DFT results

We ran DFT (r2SCAN) on LaSbSe (P4/nmm) and found that its cell volume per atom is 28.3 A^3/atom.

When lithium rhenium oxide (Li₂ReO₄) (I4₁md) is calculated with DFT (r2SCAN), the cell volume per atom is 9.4 A^3/atom.

We ran hybrid DFT (HSE06) on aluminum tungsten oxide (AlWO₄) (C2/m) and found that its cell volume per atom is 9.8 A^3/atom. When it is measured, the volume is 9.78 Å³/atom (diffraction).

We ran DFT (PBE) on CaMgAu intermetallic (Pnma) and found that its cell volume per atom is 24.0 A^3/atom.

We ran DFT (r2SCAN) on CsCl-type LaZn and found that its cell volume per atom is 26.4 A^3/atom. As measured, it has a volume of 26.37 Å³/atom (diffraction).

We ran DFT (PBE) on MoNiAs (P-62m) and found that its cell volume per atom is 13.7 A^3/atom.

When LaOs3BeB (P63/mmc) is calculated with DFT (r2SCAN), the cell volume per atom is 14.3 A^3/atom.

We ran PBE0 on ABW-type RbAlSiO₄ and found that its cell volume per atom is 15.5 A^3/atom.

We ran DFT (r2SCAN) on CsBa₂ZrS₄F (I4/mcm) and found that its cell volume per atom is 29.6 A^3/atom.

When KNa2Zn3Sb3 (P-62m) is calculated with HSEsol, the cell volume per atom is 28.4 A^3/atom.

We ran r2SCAN+D3 on yttrium aluminum carbide (YAl₃C₃) (P6₃/mmc) and found that its cell volume per atom is 12.4 A^3/atom.

We ran r2SCAN+rVV10 on Mn2CuBe (P4/nmm) and found that its cell volume per atom is 11.8 A^3/atom.

When dolerophanite (Cu₂O(SO₄)) is calculated with r2SCAN+rVV10, the cell volume per atom is 11.7 A^3/atom. In the lab, it shows a volume of 11.94 Å³/atom (diffraction).

When Ta₂Os intermetallic (I4/mmm) is calculated with DFT (PBE), the cell volume per atom is 16.9 A^3/atom.

When K2Zr3H14 (R-3m) is calculated with DFT (PBE), the cell volume per atom is 12.2 A^3/atom.

When mercury gold sulfide (HgAu₂S₂) (P2₁) is calculated with DFT (r2SCAN), the cell volume per atom is 23.6 A^3/atom.

When Ba7O2(O2)5 (Cmcm) is calculated with DFT (r2SCAN), the cell volume per atom is 18.1 A^3/atom.

We ran rev-vdW-DF2 on GeI₄ (I-43m) and found that its cell volume per atom is 49.0 A^3/atom. When GeI4 (Pa-3) is measured, the volume is 42.02 Å³/atom (diffraction).

We ran r2SCAN+rVV10 on KB₅O₇(OH)₂ (P2₁/c) and found that its cell volume per atom is 10.2 A^3/atom. Measurements on it find a volume of 10.90 Å³/atom (100 K, diffraction).

When YPtZn₂ intermetallic (Pmmn) is calculated with DFT (r2SCAN), the cell volume per atom is 18.5 A^3/atom.

We ran DFT (PBE) on barium telluride (Ba₃Te₄) (Immm) and found that its cell volume per atom is 43.3 A^3/atom.

We ran r2SCAN+rVV10 on pyrite-type PtAs₂ and found that its cell volume per atom is 17.9 A^3/atom. Experimentally, it has a volume of 17.71 Å³/atom (diffraction).

We ran DFT (PBEsol) on uranium nickel germanide (UNi₂Ge₂) (I4/mmm) and found that its cell volume per atom is 15.4 A^3/atom. As measured, it has a volume of 15.96 Å³/atom (diffraction).

We ran r2SCAN+U+rVV10 on Na₇Fe₂O₂Cl₉ (Immm) and found that its cell volume per atom is 19.5 A^3/atom.

We ran hybrid DFT (HSE06) on SrCaSbH (Cmcm) and found that its cell volume per atom is 26.1 A^3/atom.

We ran DFT (r2SCAN) on uranium hafnium nitride (UHfN₂) (I4₁/amd) and found that its cell volume per atom is 13.1 A^3/atom.

When NaLiF2 (P-3m1) is calculated with DFT (r2SCAN), the cell volume per atom is 10.0 A^3/atom.

We ran r2SCAN+D4 on HfOS (P3m1) and found that its cell volume per atom is 17.1 A^3/atom.

When HgO (I41md) is calculated with r2SCAN+rVV10, the cell volume per atom is 14.0 A^3/atom. As measured, HgO (Imm2) has a volume of 16.13 Å³/atom (diffraction).

We ran r2SCAN+rVV10 on calcium bismuth telluride (CaBi₂Te₄) (Pnma) and found that its cell volume per atom is 34.5 A^3/atom.

We ran r2SCAN+rVV10 on SrZnNF (P4/nmm) and found that its cell volume per atom is 14.0 A^3/atom.

When YOI (R-3m) is calculated with HSE06+D3, the cell volume per atom is 22.3 A^3/atom.